First-principles data

orthorhombic B<sub>2</sub>FeV [No. 38], pressurized to 10 GPa by r²SCAN+rVV10 => magnetization M 0.52 μ_B/atom
monoclinic Co<sub>6</sub>FeLa<sub>3</sub>Ru<sub>2</sub> [No. 12] by hybrid DFT (HSE06) => magnetization M 1.11 μ_B/atom
triclinic F<sub>6</sub>FeIn [No. 2], -1.5% [11-20] uniaxial strain by r²SCAN+rVV10 => magnetization M 0.00 μ_B/atom
VFeRhPt [Pmmm] by DFT (r2SCAN) (remark: doubtful) => magnetization M 0.42 μ_B/atom
rhombohedral CaO<sub>6</sub>Pb<sub>2</sub>Ru [No. 148] by BLYP => magnetization M 0.18 μ_B/atom
cubic CoInMn<sub>2</sub> [No. 216] by AM05 (remark: not the ground state) => magnetization M 1.92 μ_B/atom; vs measured: saturation moment per atom = 0.475 μB (polycrystal, 5 K, SQUID)
trigonal STeV [No. 156], in the unit cell of SnSTe by rVV10+SOC => magnetization M 0.43 μ_B/atom
cubic F<sub>6</sub>NiZr [No. 225], +1.5% biaxial strain parallel to (001), zero out-of-plane strain by AM05 => magnetization M 0.25 μ_B/atom
cubic Fe<sub>3</sub>OPd [No. 221], in the unit cell of Fe<sub>3</sub>PdN by SCAN => magnetization M 1.68 μ_B/atom
rhombohedral GeNiO<sub>6</sub>Y<sub>2</sub> [No. 148] by DFT (r2SCAN) => magnetization M 0.20 μ_B/atom
tetragonal Fe<sub>2</sub>GdSi<sub>2</sub> [No. 139], in the unit cell of LaFe<sub>2</sub>Si<sub>2</sub> by PBEsol+SOC => magnetization M 1.38 μ_B/atom
trigonal CrGa<sub>2</sub>O<sub>4</sub> [No. 164] by r²SCAN+rVV10 => magnetization M 0.50 μ_B/atom
TiAgSn [F-43m] by rev-vdW-DF2 (remark: not the ground state) => magnetization M 0.20 μ_B/atom
trigonal BaGeIrO<sub>6</sub> [No. 149] by hybrid DFT (HSE06) (remark: not the ground state) => magnetization M 0.33 μ_B/atom
tau-manganese aluminum [No. 123], under biaxial strain of -1.6% in the (110) plane by r²SCAN+SOC => magnetization M 1.33 μ_B/atom
tetragonal Ba<sub>2</sub>CoCu<sub>2</sub>O<sub>2</sub>S<sub>2</sub> [No. 139], pressurized to 6 GPa by DFT (PBEsol) => magnetization M 0.21 μ_B/atom
Mn2AlSi2 [P-3m1] by r²SCAN+rVV10 (remark: not the ground state) => magnetization M 0.92 μ_B/atom
trigonal LiNi<sub>9</sub>Pd<sub>2</sub> [No. 164] by DFT (r2SCAN) => magnetization M 0.57 μ_B/atom
tetragonal CoTi<sub>5</sub> [No. 123] by DFT (PBEsol) => magnetization M 0.04 μ_B/atom
trigonal LiNi<sub>2</sub> [No. 164] by DFT (LDA) (remark: doubtful) => magnetization M 0.22 μ_B/atom
CrRh3 [P63/mmc] by r²SCAN+rVV10 => magnetization M 0.38 μ_B/atom
trigonal HfO<sub>6</sub>VW [No. 149] by rMS-RPBEl (remark: not the ground state) => magnetization M 0.33 μ_B/atom
tetragonal Fe<sub>2</sub>MnPd [No. 139] by DFT (r2SCAN) (remark: not the ground state) => magnetization M 2.48 μ_B/atom
hexagonal Fe<sub>3</sub>Ge<sub>2</sub>Sn [No. 191] by DFT (r2SCAN) => magnetization M 1.10 μ_B/atom
L10 CoPt [No. 123], -2.4% [110] uniaxial strain by DFT (r2SCAN) => magnetization M 1.23 μ_B/atom; vs measured: unstrained CoPt (P4/mmm): net moment = 1.2 μB/atom
tetragonal Al<sub>3</sub>Co<sub>4</sub>Ge [No. 123], under biaxial strain of -1% in the (001) plane by DFT (LDA) => magnetization M 0.11 μ_B/atom
monoclinic Mn<sub>6</sub>SSe<sub>2</sub>Te<sub>3</sub> [No. 6], in the unit cell of Mg<sub>6</sub>SSe<sub>2</sub>Te<sub>3</sub> by hybrid DFT (HSE06) => magnetization M 2.50 μ_B/atom
orthorhombic AgAlCoNi [No. 25] by DFT (PBEsol) => magnetization M 0.27 μ_B/atom
tetragonal CCaNi [No. 131], in the unit cell of CaNiN by DFT (r2SCAN) => magnetization M 0.00 μ_B/atom
rhombohedral F<sub>6</sub>GaV [No. 148] by WC => magnetization M 0.25 μ_B/atom
hexagonal MnPbSc [No. 194] by DFT (PBEsol) => magnetization M 0.88 μ_B/atom
tetragonal Co<sub>8</sub>W [No. 139] by optB88-vdW => magnetization M 0.94 μ_B/atom